DFT results

LiMg [P6̄m2] (1 + 1 superlattice) was studied in LAK, where its calculated band gap equals 0.0 eV.
Within r2SCAN, LaLu2AlO6 [R3] is found to have a density of 7.731 g/cm³, a mean distance to the nearest neighbour of 2.049 Å, a lattice constant a of 5.560 Å, a lattice constant c of 14.73 Å and a mean distance from Lu to its 6 nearest neighbours of 2.230 Å.
Within PBE, ordered CdS₀.₅Te₀.₅ [P3m1] (remark: doubtful: so small a gap may close between the k-points) is found to have a calculated band gap of 0.1 eV.
Within PBE+D3, a two-dimensional structure of CdBr₂ (two layers, turned 180°, Br over Br) is found to have an electron affinity of 4.1 eV.
HfVAl2Sb2 [F222] was studied in PBEsol, where its formation energy equals -0.2 eV per atom.
Li₂AgBi [F4̄3m] was studied in PBEsol, where its density of states within about 0.4 eV of the Fermi level equals 0.092 states/eV per atom.
Within PBEsol+D3(BJ), AlSbO₃ [Pm3̄m] is found to have a formation energy of -2.1 eV per atom.
Within HSE06, a two-dimensional structure of SnS₂ (two layers, parallel, S over S) is found to have a calculated smallest direct gap of 2.593 eV.
diamond cubic Si [Fd-3m] was studied in LAK, where its volume equals 20 Å³ per atom. When it is measured, the volume is 20.02 Å³/atom (diffraction).
NbVO₄ [Pmn2₁] (2 + 2 superlattice) was studied in MACE-MPA-0 (machine-learned potential), where its volume equals 12 Å³ per atom.
Within r2SCAN+rVV10, a two-dimensional structure of MoSe₂ (two layers, parallel, Se over Se) is found to have an electron affinity of 4.0 eV.
Cu4O2SeS [P21] (2 + 2 superlattice) was studied in RPBE, where its density of states within about 0.4 eV of the Fermi level equals 0.424 states/eV per atom.